RuGe (R-3m) by HSE06 -> theoretical band gap 0.00 eV; vs experiment: RuGe (B20 cubic, P213): band gap = 0.15 eV (ceramic, electrical resistivity)
Mg2KCsP2 (P4mm, no. 99) by r2SCAN -> theoretical band gap 1.93 eV
Cd3SSeTe (Imm2), on the lattice of Hg3SSeTe by PBEsol+U -> theoretical band gap 0.33 eV
ZnMgAg2As2 (P-4m2, no. 115) by HSE06 -> theoretical band gap 0.00 eV
Zn2HfSi (P4/mmm, no. 123) by HSE06 -> theoretical band gap 0.00 eV
ordered Hf0.5Ti0.5N (R-3m, no. 166) by PBEsol (remark: doubtful: it relaxed to a cell whose proportions differ from the given one's by over 8%) -> theoretical band gap 0.00 eV
TaSnVS6 (P3m1, no. 156) by HSE06 -> theoretical band gap 0.00 eV
MgZnO2 (R-3m), +1.8% shear strain between [0001] and [11-20] by RS-DDH -> theoretical band gap 5.14 eV; vs experiment: Mg0.5Zn0.5O (alloy): band gap = 4.5 eV (film)